Calculated properties

GGA-PBEsol gives InAlSb2 in R3m a hole mass (harmonic mean over directions) of 0.072 m_e. PET-OMat-S (machine-learned potential) gives monoclinic ZrTi$_{2}$PdSi$_{4}$ in Pm an energy of formation of -0.61 eV/atom. DFT-LDA gives chalcopyrite AgInTe$_{2}$ (remark: doubtful: the gap is so narrow that the bands may be crossed or inverted) a calculated band gap of 0.04 eV. Measurements on AgInTe2 (I-42d) find a band gap of 1.04 eV. DFT-LDA gives CdHgSe2 in P3m1 (4 + 4 superlattice) a volume of 27.8 Å³/atom. SevenNet-l3i5 (machine-learned potential) predicts that Sc2TaNbRu2Fe2 in Pma2 (2 + 2 superlattice) has a volume of 15.5 Å³/atom. r2SCAN+rVV10 gives a sheet of WSSe (two layers, parallel, S over Se) (remark: doubtful) an electron affinity of 3.36 eV. RPBE+D3 predicts that a sheet of Bi$_{2}$Te$_{2}$S (two layers, turned 180°, Te over S) has an electron affinity of 4.39 eV. GGA-PBE gives tetragonal FeMo in P4/mmm (3 + 3 superlattice) a resistivity times mean free path, ρλ (mean over directions) of 9.101 10⁻¹⁶ Ω m², a resistivity times mean free path, ρλ (in the basal plane) of 9.070 10⁻¹⁶ Ω m² and a resistivity times mean free path, ρλ (along c) of 9.165 10⁻¹⁶ Ω m². PET-OMat-S (machine-learned potential) predicts that Ni2SeS in P-6m2 (1 + 1 superlattice) has a shear modulus (Hill average) of 16.35 GPa, a Young's modulus (Hill average) of 46.89 GPa, a highest zone-centre vibration of the computed cell of 223.8 cm⁻¹, a Poisson's ratio (Hill average) of 0.434, a longitudinal speed of sound in a polycrystal of 4.617 km/s and a transverse speed of sound in a polycrystal of 1.576 km/s. GGA-PBE gives tetragonal YNbO$_{4}$ in I$\bar{4}$m2 a lattice constant a of 4.023 Å, a lattice constant c of 11.08 Å, a density of 4.554 g/cm³, a mean distance to the nearest neighbour of 2.024 Å and a mean distance from Nb to its 6 nearest neighbours of 2.011 Å. Measurements on YNbO4 (C2/c) find a density of 5.52 g/cm³. GFN1-xTB (tight binding) predicts that trigonal Ge$_{3}$Sn in P3m1 has a volume of 26.1 Å³/atom. GFN1-xTB (tight binding) gives tetragonal InGaAsP in P$\bar{4}$m2 (4 + 4 superlattice) a volume of 24.6 Å³/atom. GGA-PBE gives orthorhombic FeRuCo$_{3}$Ni$_{3}$ in Pmm2 (2 + 2 superlattice) a volume of 11.4 Å³/atom. GGA-PBEsol gives rhombohedral Ba$_{2}$TaSnO$_{6}$ in R$\bar{3}$m (2 + 2 superlattice) a density of 7.479 g/cm³, a mean distance to the nearest neighbour of 2.197 Å, a lattice constant a of 5.914 Å, a lattice constant c of 29.48 Å, a mean distance from Sn to its 6 nearest neighbours of 2.201 Å and a mean distance from Ta to its 6 nearest neighbours of 2.008 Å. GGA-PBEsol gives Mg3SbAs in P2/m (1 + 1 superlattice) a mean distance from Sb to its 7 nearest neighbours of 2.900 Å and a mean distance from As to its 7 nearest neighbours of 2.817 Å. GGA-PBE predicts that orthorhombic HfZrTi$_{2}$Ge$_{4}$ in Pmm2 (1 + 1 superlattice) has a density of states within about 0.4 eV of the Fermi level of 0.537 states/eV per atom. GGA-PBE gives tetragonal GaBIn$_{2}$P$_{4}$ in P$\bar{4}$m2 (3 + 3 superlattice) a volume of 20.8 Å³/atom. optB88-vdW gives a sheet of WS$_{2}$ an energy of formation of -0.96 eV/atom. HSEsol gives a sheet of PbI$_{2}$ (two layers, parallel, I over I) a calculated band gap of 3.09 eV. DFT-LDA predicts that trigonal GeSSe in P3m1 has a shear modulus (Hill average) of 22.63 GPa, a Young's modulus (Hill average) of 58.61 GPa, an elastic constant C11 of 131.3 GPa, an elastic constant C12 of 45.31 GPa, an elastic constant C13 of 34.57 GPa and an elastic constant C33 of 36.56 GPa. PBE+D3(BJ) gives a sheet of InGaS$_{2}$ (remark: doubtful) an electron affinity of 4.54 eV. MACE-MPA-0 (machine-learned potential) gives monoclinic Ta$_{2}$Nb$_{4}$C$_{3}$N$_{3}$ in Pc (2 + 2 superlattice) a volume of 11.3 Å³/atom. DFT-LDA predicts that a sheet of WTe$_{2}$ (two layers, parallel, Te over W) (remark: doubtful) has an ionization energy of 4.24 eV. PET-OMAD-S (machine-learned potential) gives orthorhombic ZrTaW in Imma an energy of formation of 0.33 eV/atom.